Computed values

PET-OMat-S (machine-learned potential) run on OsCrO₆ (P4/mbm), (001) in-plane biaxial strain of -1% finished: average volume per atom = 12.6 Å³ per atom
PBEsol run on WPO₅ (Pnma), [010] axis strained uniaxially by +1% finished: average volume per atom = 14.2 Å³ per atom; vs experiment: unstrained WPO5 (Pna21): volume 13.67 Å³/atom (diffraction)
r2SCAN run on AlWZr₂N₄ (Cm) finished: average volume per atom = 11.1 Å³ per atom
MACE-MPA-0 (machine-learned potential) run on MoRu₄NbC₆ (P6̄m2), [0001] axis strained uniaxially by +4.5% finished: average volume per atom = 10.3 Å³ per atom
LDA run on B1 indium(III) nitride, starting from the Cmcm structure finished: average volume per atom = 12.4 Å³ per atom; vs experiment: InN (P63mc): volume 15.39 Å³/atom (diffraction)
LDA run on In4PSb3 (P-4m2) finished: average volume per atom = 31.4 Å³ per atom
SevenNet-0 (machine-learned potential) run on InGaAlAs3 (Cm) finished: average volume per atom = 25.5 Å³ per atom
PET-OMat-S (machine-learned potential) run on AlY₂BN₄ (Pm) finished: average volume per atom = 11.6 Å³ per atom
PBE run on HfTi5N6 (P-1) (remark: doubtful: it relaxed to a cell whose proportions differ from the given one's by over 8%) finished: average volume per atom = 10.0 Å³ per atom
PBEsol run on Li₅SbO₅ (C2/m) finished: average volume per atom = 9.7 Å³ per atom; vs experiment: volume 9.64 Å³/atom (diffraction)
PBEsol run on AsNbO4 (P-4m2) finished: average volume per atom = 10.8 Å³ per atom
PET-MAD-S 1.6 (machine-learned potential) run on ScNa₃As₂ (Cmmm), under an applied pressure of 4 GPa (remark: doubtful: it relaxed to a cell whose proportions differ from the given one's by over 8%) finished: average volume per atom = 26.3 Å³ per atom
r2SCAN run on WRu3O8 (Pmmm), +1% biaxial strain in the (001) plane finished: average volume per atom = 10.9 Å³ per atom
rigid-ion Morse (force field) run on CoMgO₂ (Cm) finished: average volume per atom = 12.0 Å³ per atom
PBE+D3(BJ) run on tetragonal germanium(IV) sulfide (I4̄2d) finished: average volume per atom = 22.9 Å³ per atom; vs experiment: volume 22.88 Å³/atom (diffraction)
LDA run on InGa3S4 (P3m1) finished: average volume per atom = 21.7 Å³ per atom